- dwornikite (NiSO4·H2O): vdW-DF-cx, Reuss's bound, as under hydrostatic pressure K0 64 GPa; vs lab value: bulk modulus = 60 GPa (monoclinic kieserite type (alpha), high-pressure crystallography)
- monoclinic Hg3Se2Br2 [C2/m]: r2SCAN+D4 cell length a 17.678 Å, lattice constant b 9.422 Å, cell length c 9.888 Å, beta 90.57 degrees; vs lab value: a = 17.529, b = 9.408, c = 9.775 Å (on the paper's own axes)
- CuFeSe2 [P-42m]: HSE06+D3 (remark: D3 may have made this false) E_f -0.41 eV per atom
- rhombohedral K2Ca(CO3)2 [R-3m]: vdW-DF2 C33 53.5 GPa, C44 13.7 GPa, C66 41.3 GPa
- monoclinic Cs2SnP2Se6 [P2_1/c], geometry: r2SCAN-rVV10: TASK theoretical E_gap 2.89 eV; vs lab value: band gap = 2.06 eV (monoclinic)
- BaGa4Se7 [Pc], on the r2SCAN+rVV10 structure: an optimally tuned hybrid with spin-orbit coupling theoretical E_gap 3.03 eV; vs lab value: band gap = 2.64 eV
- Na2SiO3 [Cmc21]: PBE0 E_f -2.44 eV per atom; vs lab value: formation enthalpy = -1554.9 kJ/mol, or -2.6859 eV/atom (298 K)
- α-Li3N: PBE0 theoretical E_gap 2.71 eV; vs lab value: band gap = 2.2 eV (300 K)
- Hf2InC MAX phase [P6_3/mmc]: r2SCAN+D3 cell length a 3.302 Å, cell length c 14.721 Å; vs lab value: a = 3.3, c = 14.73 Å (MAX phase)
- chalcopyrite ZnGeAs2, geometry optimized with r2SCAN: QSGW with the vertex theoretical lowest direct bandgap 1.17 eV; vs lab value: band gap = 1.15 eV (chalcopyrite, at Γ)
- hexagonal Gd5Si3 [P6_3/mcm]: PBE+D3 site-resolved spin magnetic moment of Gd 7.16 Bohr magnetons
- HgIn2Se4 [I-4]: PBE+D3 atomic volume 28.4 Å3/atom; vs lab value: volume = 28.00 Å³/atom (diffraction)
- trigonal FeBr2 [P-3m1]: optB86b-vdW cell length a 3.671 Å, cell length c 6.189 Å; vs lab value: a = 3.74, c = 6.17 Å (CdI2 type)
- tetragonal LaCuOS [P4/nmm], geometry optimized with r2SCAN: HISS theoretical E_gap 3.39 eV; vs lab value: band gap = 3.1 eV
- monoclinic CrF2 [P2_1/c]: revPBE+D3 (remark: D3 may have made this false) E_f -2.17 eV per atom; vs lab value: formation enthalpy = -181 kcal/mol (single crystal, 298 K)
- orthorhombic Cs3Cu2I5 [Pnma]: HSE06, corrected for spin-orbit coupling theoretical lowest direct bandgap 3.55 eV; vs lab value: optical gap = 4.1 eV (300 K, lowest peak of the photoluminescence excitation spectrum)